Within DFT-r2SCAN, MoIr2B2 [P63/mmc, No. 194] is found to have an atomic volume of 12 Å3/atom.

LiGaO2 [P3121, No. 152] was studied in DFT-r2SCAN, where its atomic volume equals 10 Å3/atom. In the lab, LiGaO2 (Pna21) shows a volume of 10.75 Å³/atom (diffraction).

scheelite SrWO4 was studied in DFT-HSE06, where its atomic volume equals 15 Å3/atom.

LaZnPO [P4/nmm, No. 129] was studied in r2SCAN+rVV10, where its atomic volume equals 18 Å3/atom.

Within HSEsol, Rb3BAs2 [C2/c, No. 15] is found to have an atomic volume of 34 Å3/atom. Experiment gives it a volume of 34.62 Å³/atom (diffraction).

Within r2SCANh, MgO is found to have an atomic volume of 9 Å3/atom. As measured, MgO (Fm-3m) has a volume of 9.34 Å³/atom (diffraction).

SrMg2P2 [I4/mmm, No. 139] was studied in LAK, where its atomic volume equals 23 Å3/atom.

Tl3ScF6 [P21/c, No. 14] was studied in PBE0, where its atomic volume equals 20 Å3/atom.

Within DFT-PBE, CsCuMnS2 [I-4m2, No. 119] is found to have an atomic volume of 23 Å3/atom.

Within r2SCAN+D4, GeSb4Se4 [P-3m1] is found to have an atomic volume of 28 Å3/atom.

Within DFT-PBE, CsNpO4 [P21/c, No. 14] is found to have an atomic volume of 20 Å3/atom.

VMo3 [P4/mmm, No. 123] was studied in DFT-r2SCAN, where its atomic volume equals 15 Å3/atom.

Within DFT-r2SCAN, Zr6Co2Cu [I4/mcm, No. 140] is found to have an atomic volume of 18 Å3/atom.

Within DFT-HSE06, CuAuI4 [C2/c, No. 15] is found to have an atomic volume of 41 Å3/atom.

Ca2CoNiSi6 [Amm2, No. 38] was studied in DFT-r2SCAN, where its atomic volume equals 16 Å3/atom.

Within r2SCAN+rVV10, KCuSiAs2 [I-4m2, No. 119] is found to have an atomic volume of 21 Å3/atom.

Li5MnO3 [P21/m, No. 11] was studied in DFT-PBE, where its atomic volume equals 9 Å3/atom.

Li2Ga2O(BO3)2 [P21/m, No. 11] was studied in DFT-HSE06, where its atomic volume equals 12 Å3/atom.

MgV11H8 [P4/mmm] was studied in DFT-PBE, where its atomic volume equals 9 Å3/atom.

Within DFT-r2SCAN, K3LiSb4O12 [R3] is found to have an atomic volume of 15 Å3/atom.

Within r2SCAN+rVV10, SmBi2O4I [P4/mmm, No. 123] is found to have an atomic volume of 19 Å3/atom. When SmBi2O4I (P4/mmm) is measured, the volume is 18.60 Å³/atom (diffraction).

RbNaO [P4/nmm, No. 129] was studied in r2SCAN+rVV10, where its atomic volume equals 17 Å3/atom.

Within DFT-PBEsol, YNi4Be [P6/mmm] is found to have an atomic volume of 12 Å3/atom.

NaCuHf2Se5 [Cmcm] was studied in r2SCAN+rVV10, where its atomic volume equals 23 Å3/atom. When it is measured, the volume is 23.10 Å³/atom (diffraction).